{"compound": "β-Cu2P2O7", "space_group": "C2/m, no. 12", "method": "DFT (r2SCAN)", "volume [Å³ per atom]": 11, "lab value": "volume 10.91 Å³/atom (diffraction)"}
{"compound": "RhH2", "space_group": "P63mc", "method": "DFT (r2SCAN)", "volume [Å³ per atom]": 7}